compound, space group, system, measured, functional, remark, result
TiCrCN, Cm, -, -, revPBE, -, density of states within about 0.4 eV of the Fermi level 0.287 states/eV per atom; largest spin moment on one atom 1.909 μB
GeSb2Te4, -, "2D form, +3% biaxial strain in its plane", -, HSE06@PBE, doubtful, ionization energy 5.50 eV
WIn2O6, P4_2/mnm, +2% biaxial strain in the (001) plane, -, PBE, without LO-TO splitting, top optical phonon 775 cm-1
Zr2HfBa3O9, Cmmm, -, -, PBEsol, -, mean electron mass 0.47 m_e
ordered In0.5Ga0.5S, P3m1, -, -, PBE+D3(BJ), -, hole mass (harmonic mean over directions) 0.343 m_e
orthorhombic PbBaO3, -, started as C2/m, volume 15.44 Å³/atom (diffraction), MACE-MPA-0 (machine-learned potential), -, volume 16.4 Å³/atom
InB3Sb4, P-43m, -, -, vdW-DF-cx, doubtful, shear modulus (Hill average) 41.07 GPa; Young's modulus (Hill average) 104.8 GPa; elastic constant C11 122.5 GPa; elastic constant C12 55.60 GPa; elastic constant C44 47.12 GPa; Poisson's ratio (Hill average) 0.276
WNb2HfN4, Pmm2, +1% biaxial strain in the (001) plane, -, PBEsol, -, longest distance from Nb to its first shell of neighbours 2.242 Å; strain normal to the (001) plane -0.613 %
CdHgSeTe, R3m, -, -, MACE-MPA-0 (machine-learned potential), -, energy of formation -0.38 eV/atom
beta-Sn3N4, P6_3/m, -1.5% uniaxial strain along [0001], -, PBE, -, volume 17.0 Å³/atom
double perovskite TaScBa2O6, Fm-3m, -, -, PBEsol, -, volume 13.8 Å³/atom
Au2CsBr3, Cmcm, -, -, PET-OMat-S (machine-learned potential), without LO-TO splitting, top optical phonon 188 cm-1